Compound	Symmetry	System	Theory	Remark	Result	measured
beryllium telluride	No. 166	-	HSE06+D3	-	calculated band gap 2.5 eV	BeTe (F-43m): band gap = 2.8 eV
CaLa2O6Zr	No. 146	-	DFT-PBEsol	-	mean electron effective mass 1.04 m_e	-
CoAg2Cu	P4/mmm	-	EAM (force field)	without LO-TO splitting	highest zone-center phonon frequency 225 cm-1	-
niobium monoxide	No. 221	under 10 GPa pressure	r2SCAN+D3(BJ)	-	volume 12 Å³/atom	NbO (Pm-3m) at ambient pressure: volume = 12.44 Å³/atom (diffraction)
ScHfN2	P63/mmc	-	DFT-PBEsol	-	phonon-limited resistivity at 300 K 16 μΩ cm	-
NaC2S2	C2/m	-	DFT-r2SCAN	-	lowest optical phonon at the zone centre (negative if imaginary) 63.16 cm⁻¹; mean electronic relative permittivity 4.322; long-wavelength refractive index (mean over directions) 2.079	-
magnesium telluride	No. 136	under 4 GPa pressure	DFT-PBEsol	doubtful: the result may have an error that comes from the set-up or the analysis	lowest optical phonon at the zone centre (negative if imaginary) 29.43 cm⁻¹	-
S5SeSn3	No. 146	-	r2SCAN+D3(BJ)	-	lowest optical phonon at the zone centre (negative if imaginary) 73.46 cm⁻¹	-
AuCuIn2Te4	No. 121	-	DFT-r2SCAN	without LO-TO splitting	highest zone-center phonon frequency 173 cm-1	-
Hf2N2Ti	No. 166	-	PET-OMAD-S (machine-learned potential)	-	volume 13 Å³/atom	-
SrCoZn6	P4/mmm	-	DFT-PBEsol	-	bulk modulus 69 GPa	-
SiGe9	I-4m2	-	DFT (LDA)	without LO-TO splitting	highest zone-center phonon frequency 401 cm-1	-
YCu4Ga2	I4/mmm	-	DFT-r2SCAN	-	resistivity from phonons at 300 K (in the basal plane) 17.30 μΩ cm; resistivity from phonons at 300 K (along c) 17.54 μΩ cm; electron-phonon coupling constant λ 0.355; electrons' mean free path at 300 K 8.702 nm	-
TaVGa2	Amm2	-	DFT-HSE06	-	density of states within about 0.2 eV of the Fermi level 0.216 states/eV per atom; mean Fermi velocity 4.119 10⁵ m/s	-
ordered CuIn0.2Al0.8	No. 123	-	TM	doubtful: the cell isn't fully relaxed	volume 14 Å³/atom	-
BaPt2Zn2	No. 139	-	DFT-r2SCAN	without LO-TO splitting	highest zone-center phonon frequency 169 cm-1	-
praseodymium chromite	No. 167	-	SCAN+rVV10	-	density of states within about 0.2 eV of the Fermi level 1.040 states/eV per atom; spin polarisation near the Fermi level 100 %; largest spin moment on one atom 2.752 μB	PrCrO3 (Pnma): ordered moment = 2.34 μB (for Cr, at 10 K, by neutron diffraction, on a powder)
ordered Mg0.2Zn0.8S	No. 160	cell parameters taken from MgCd4S5	DFT-r2SCAN	-	mean distance to the nearest neighbour 2.496 Å; mean distance from the Zn site to its 4 nearest neighbours 2.512 Å	-
Ag3PdTi4	No. 123	-	MS2	-	density of states within about 0.2 eV of the Fermi level 1.232 states/eV per atom	-
CNNbV	No. 187	-	DFT-r2SCAN	-	density 6.898 g/cm³; mean distance to the nearest neighbour 2.162 Å; lattice constant a 2.945 Å; lattice constant c 10.89 Å; mean distance from the V site to its 6 nearest neighbours 2.120 Å	-
scandium(III) selenide	No. 71	-	r2SCAN0	-	calculated band gap 2.4 eV	Sc2Se3 (Fddd): band gap = 2.13 eV
Na2MgC2O6	R-3m	-	MACE-MPA-0 (machine-learned potential)	without LO-TO splitting	highest zone-center phonon frequency 1408 cm-1	-
MoPt5	No. 65	-	DFT-r2SCAN	-	density of states within about 0.2 eV of the Fermi level 1.049 states/eV per atom	-
BeBrCl2Cs	No. 9	-1.2% uniaxial strain parallel to [100]	DFT-r2SCAN	-	lowest optical phonon at the zone centre (negative if imaginary) 31.22 cm⁻¹; mean electronic relative permittivity 2.571; long-wavelength refractive index (mean over directions) 1.604	-
GeMn3	No. 139	(100) biaxial strain, ε = -1%	DFT-PBEsol	not the ground state	volume 11 Å³/atom	-
Ba4Hg	No. 87	-	DFT-PBEsol	without LO-TO splitting	highest zone-center phonon frequency 86 cm-1	-
BeSe2Zn	No. 26	-	PET-MAD-S 1.6 (machine-learned potential)	-	formation energy -0.9 eV/atom	-
RhTa4	No. 87	-	DFT-HSE06	-	volume 17 Å³/atom	-
Cr2FeAl	Pmmm	+1.2% biaxial strain in the (001) plane	optB88-vdW+SOC	doubtful	density of states within about 0.2 eV of the Fermi level 0.870 states/eV per atom; largest spin moment on one atom 1.403 μB; largest orbital moment on one atom, in size 0.029 μB	-
RuTi2Zn	No. 123	+1% uniaxial strain parallel to [001]	DFT-PBEsol	-	density of states within about 0.2 eV of the Fermi level 0.444 states/eV per atom; mean Fermi velocity 3.252 10⁵ m/s; energy relative to the unstrained cell 0.570 meV/atom; uniaxial stress, positive in tension 1.169 GPa	-
GeNbNi	No. 216	-	MACE-MPA-0 (machine-learned potential)	-	volume 16 Å³/atom	-
Al5Mo	No. 182	-	DFT-HSE06	-	density of states within about 0.4 eV of the Fermi level 0.145 states/eV per atom	-